Calculated properties

When La2OsFeSi4 in Amm2 is calculated with PBEsol+DMFT, the long-time d-shell moment in the paramagnet (maximum over sites) is 0.481 Bohr magnetons, the maximum instantaneous local moment of a d shell is 1.753 Bohr magnetons and the ratio of the quasiparticle effective mass to the band mass is 1.280.
We ran PBEsol+SOC on FeCsSb in P4/nmm, No. 129 and found that its total magnetic moment per atom is 0.00 μ_B/atom.
We ran DD-RSH-CAM on C2H6Zn in P21/c (at 2 GPa) and found that its calculated minimum direct band gap is 6.952 eV.
We ran rVV10 on C2H9N11O8 in C2/c, No. 15 and found that its atomic volume is 9.1 Å3/atom. Experiment gives C2H9N11O8 (C2/c) a volume of 9.46 Å³/atom (293 K, diffraction).
When HgBa2As2 in Cmc2_1, No. 36 (-0.8% (001) biaxial strain) is calculated with GW (G0W0 from r2SCAN), the calculated bandgap energy is 0.55 eV.
When YNaPo2 in R-3m, No. 166 is calculated with PET-MAD-S 1.6 (machine-learned potential), the atomic volume is 33.5 Å3/atom.
When ordered Sr0.5Ca0.5N2 in C2, No. 5 is calculated with PET-MAD-S 1.6 (machine-learned potential), the formation energy is -0.66 eV/atom.
We ran SevenNet-l3i5 (machine-learned potential) on AuAg3LaSi2 in Amm2, No. 38 (remark: without LO-TO splitting) and found that its highest Γ-point phonon frequency is 365 cm-1.
When 2H-gallium(III) phosphide (shear strain of +1.12% between the [1-100] and [11-20] directions) is calculated with r2SCAN, the directional harmonic mean hole mass ⟨1/m_h*⟩⁻¹ is 0.295 m₀, the E_strain is 0.460 meV atom⁻¹ and the shear component of the stress tensor is 0.665 GPa. In experiments on unstrained GaP (F-43m), the hole mass is 0.67 m_e (300 K).
We ran SevenNet-0 (machine-learned potential) on BaOsSbO6 in P312 and found that its bulk modulus B_0 is 85 GPa.
We ran LDA on Al4Co2Sc3 in P-6, No. 174 (non-spin-polarized) (remark: doubtful: it includes the strain energy of another functional's geometry) and found that its ΔE vs. the FM-initialized calculation is -14.21 meV per Co atom.
We ran PBEsol on Ag2Mg2Sr in I4/mmm, No. 139 and found that its formation energy is -0.23 eV/atom.
When As2S2Se in Pnnm, No. 58 is calculated with PBEsol, the density is 4.450 g/cm^3, the mean nearest-neighbour distance is 2.411 Å, the a-axis lattice constant is 5.144 Å, the b is 11.53 Å, the c-axis length is 3.685 Å and the ⟨d⟩ from the As site to its 6 NNs is 2.599 Å.
When VBSbO in P4/nmm, No. 129 is calculated with PBEsol, the formation energy is -0.23 eV/atom.
We ran HSE06 on Ca3AsBrCl2 in P4/mmm, No. 123 and found that its formation energy is -2.09 eV/atom.
We ran SevenNet-0 (machine-learned potential) on Cu4NiMn5 in P3m1, No. 156 (remark: not the ground state) and found that its shear modulus (VRH average) is 51.12 GPa, its Young's modulus (Voigt–Reuss–Hill average) is 139.0 GPa, its stiffness matrix element C11 is 223.2 GPa, its stiffness matrix element C12 is 152.6 GPa, its stiffness matrix element C13 is 105.7 GPa and its stiffness matrix element C33 is 311.3 GPa.
We ran MACE-MPA-0 (machine-learned potential) on NiCo4Fe5 in P4/mmm, No. 123 and found that its formation energy is -0.03 eV/atom.
We ran r2SCAN on Fe5W4Ge in P4/mmm, No. 123 (remark: doubtful: two programs disagree under PBEsol) and found that its real part of the complex refractive index at 589 nm is 3.758, its extinction coefficient at 589 nm is 3.003 and its extinction coefficient at 193 nm is 2.931.
We ran HSE06 on LaYO2Te in I4mm (-2.4% biaxial strain in the (001) plane) and found that its lattice strain Δd/d_0 of the (001) planes is 1.591 %.
When Ga2Mn4GeC in P-3m1, No. 164 is calculated with SevenNet-l3i5 (machine-learned potential), the bulk modulus B_0 is 90 GPa.
When In6TeSe2S3 in P3m1 is calculated with HSE06+D3, the calculated minimum direct band gap is 0.753 eV.
When Bi2MgO4 in C2/m, No. 12 (3 GPa) is calculated with LAK, the electron effective mass is 0.67 m₀.
We ran PBEsol+DMFT on Ni2Ir3Fe in Cmmm, No. 65 (keeping the FeCo3Ni2 lattice) and found that its long-time d-shell moment in the paramagnet (maximum over sites) is 1.221 Bohr magnetons and its maximum instantaneous local moment of a d shell is 2.038 Bohr magnetons.
When Ni2PdGe4 in R-3m, No. 166 is calculated with GAM, the near-Fermi-level density of states (DOS, window half-width ≈ 0.2 eV) is 0.351 states/eV per atom.
We ran PBEsol on TaHf2Si2 in P4/mbm, No. 127 and found that its near-Fermi-level density of states (DOS, window half-width ≈ 0.2 eV) is 0.377 states/eV per atom.
When SbB4N5 in I-4, No. 82 is calculated with PBEsol (remark: doubtful: the gap is so narrow that the bands may be inverted), the electron effective mass is 0.55 m₀.
We ran AM05 on hexagonal dicobalt germanide and found that its calculated bandgap energy is 0.00 eV. Experiment gives it a band gap of 0 eV (hexagonal, metallic, no gap).
We ran PET-OMat-S (machine-learned potential) on V2SiGe in Pmc21 and found that its minimum optical phonon frequency ω_min at the Γ point (imaginary modes negative) is 137.8 cm-1.
When MgInFeCl6 in P312 is calculated with MACE-MPA-0 (machine-learned potential), the bulk modulus B_0 is 8 GPa.
We ran r2SCAN on PdCoPt6Fe8 in P-1, No. 2 and found that its calculated bandgap energy is 0.00 eV.
When Cd6SSeTe4 in Cm, No. 8 is calculated with PBEsol, the minimum optical phonon frequency ω_min at the Γ point (imaginary modes negative) is 24.37 cm-1.
When Ti2Co3NiSiGe3 in P1 (+2% uniaxial strain along [100]) is calculated with OFR2, the calculated bandgap energy is 0.00 eV.